DFT results

GGA-PBEsol run on A15 Nb3Sn in Pm-3n finished: density = 9.093 g/cm³, average nearest-neighbor distance ⟨dNN⟩ = 2.705 Å, lattice parameter along the a axis = 5.256 Å, avg. NN distance at the Sn site (12 neighbors) = 2.938 Å [lab value: density = 8.92 g/cm³ (Cr3Si type, from X-ray cell, X-ray density), a = 5.29 Å (beta-W type, 75.1 at.% Nb)]
WC run on D022 Al3Nb in I4/mmm finished: N(E) within ~0.2 eV of EF = 0.137 states/eV per atom
GGA-PBE run on ordered Ta0.8Nb0.2C in P-6m2 (remark: doubtful: it includes the strain energy of another functional's geometry) finished: E_form = -0.23 eV per atom
r²SCAN run on O6SnSr2Zr in Amm2 (remark: doubtful) finished: E_form = -3.01 eV per atom
GGA-PBE run on P2TaZr in P3m1, at 6 GPa finished: theoretical energy gap = 0.00 eV
r2SCAN+D3(BJ)-ATM run on rock-salt CTa finished: E_form = -0.75 eV per atom [lab value: formation enthalpy = -34.6 kcal/mol (298 K)]
DFT-LDA run on Au2CdLiNi4 in Pmmm, on the lattice of LiPt4Au2Cd (remark: doubtful) finished: N(E) within ~0.2 eV of EF = 1.183 states/eV per atom
MS2 run on Cu2O in Pn-3m, +2.4% biaxial strain in the (001) plane finished: direction-averaged hole mass mh (harmonic mean) = 0.443 mₑ, E_strained − E_unstrained = 2.726 meV per atom, mean in-plane stress (negative in compression) = 0.397 GPa [lab value: unstrained Cu2O (Pn-3m): hole mass = 0.56 m_e]
r²SCAN run on SnSiGe2 in R3m, +2.4% uniaxial strain along [0001], other dimensions held finished: N(E) within ~0.2 eV of EF = 0.038 states/eV per atom
GGA-PBEsol run on Fe2SSe in P21/m finished: avg. NN distance at the Fe site (6 neighbors) = 2.430 Å
revPBE run on CuNi in P-6m2 (remark: doubtful) finished: N(E) within ~0.2 eV of EF = 0.812 states/eV per atom, spin polarization near the Fermi level = -24.19 %
WC run on O8Si3Zr in C2/m finished: theoretical energy gap = 3.05 eV
GGA-PBE run on IrMo3O8 in R-3, -1.6% biaxial strain in the (0001) plane finished: volume = 10.1 Å^3/atom
GGA-PBE run on Co3Ni3Sn4S4 in Cm (remark: doubtful: it includes the strain energy of another functional's geometry) finished: E_form = -0.34 eV per atom
DFT-LDA run on CoNiSi4 in C2/m finished: N(E) within ~0.4 eV of EF = 0.186 states/eV per atom
GGA-PBE run on Ge2BiSb3Se8 in C222 finished: theoretical energy gap = 0.00 eV
MACE-MPA-0 (machine-learned potential) run on CoFe3Ni8 in P2/m, +1.5% biaxial strain in the (010) plane finished: E_strained − E_unstrained = 3.999 meV per atom, mean in-plane stress (negative in compression) = 3.689 GPa
PET-MAD-S 1.6+D3(BJ) (machine-learned potential) run on MoSSe in P-6m2, +1.6% biaxial strain in the (0001) plane finished: volume = 19.6 Å^3/atom
GGA-PBEsol run on CHfNZr in R3m, -1.2% biaxial strain in the (10-10) plane finished: unit-cell edge length c = 15.70 Å, density = 10.37 g/cm³, average nearest-neighbor distance ⟨dNN⟩ = 2.264 Å, shortest N nearest-neighbour distance = 2.260 Å, maximum distance from N to its first-shell neighbors = 2.316 Å, strain perpendicular to the (10-10) plane = 0.691 %
GGA-PBEsol run on Ag2S in Cmcm, -3% uniaxial strain along [100] finished: volume = 20.0 Å^3/atom [lab value: unstrained Ag2S (P21/c): volume = 18.95 Å³/atom (diffraction)]
GGA-PBEsol run on GaLaO4Sr in I4mm, -1% biaxial strain in the (100) plane (remark: without LO-TO splitting) finished: highest optical phonon frequency at Γ = 683 1/cm [lab value: unstrained GaLaO4Sr (alloy, I4/mmm): highest zone-centre phonon = 663.2 cm⁻¹ (300 K, infrared reflectance fit)]
SevenNet-0 (machine-learned potential) run on Ag5CuSn2 in Pm, +1.5% uniaxial strain along [100] finished: volume = 18.7 Å^3/atom
DFT-LDA run on HfO2 in P42/nmc finished: relative permittivity εr (electronic contribution, averaged over directions) = 5.016 [lab value: HfO2 (phase not stated): electronic permittivity = 4 (refractive index squared)]
GGA-PBEsol run on NbAg in R-3m finished: E_form = 0.26 eV per atom
DFT-LDA run on tetragonal CsO2 in I4/mmm, -3.6% biaxial strain in the (001) plane, other dimensions held finished: N(E) within ~0.2 eV of EF = 1.993 states/eV per atom, mean carrier speed at the Fermi energy = 1.150 10⁵ m/s, E_strained − E_unstrained = 16.27 meV per atom, mean in-plane stress (negative in compression) = -3.891 GPa
PET-MAD-S 1.6+D3(BJ) (machine-learned potential) run on ordered Y3In0.5Al0.5N4 in C2/m (remark: without LO-TO splitting) finished: highest optical phonon frequency at Γ = 633 1/cm
GGA-PBEsol run on AlGa2Sb3 in I-4m2 finished: volume = 28.8 Å^3/atom
revTPSS run on InGaAl2S6 in R3 finished: theoretical energy gap = 1.96 eV
PBE+D3 run on GaS, two-dimensional crystal (remark: doubtful) finished: direction-averaged hole mass mh (harmonic mean) = 1.080 mₑ
PET-OMat-S (machine-learned potential) run on AlCCrNb in P63mc finished: lowest q = 0 optical phonon frequency ν_opt (minus sign if imaginary) = 85.90 1/cm
GGA-PBE run on CdPb2SeTe2 in I4mm finished: volume = 31.3 Å^3/atom
GGA-PBE run on CoCuFe2 in P2/m, +1.2% biaxial strain in the (001) plane finished: theoretical energy gap = 0.00 eV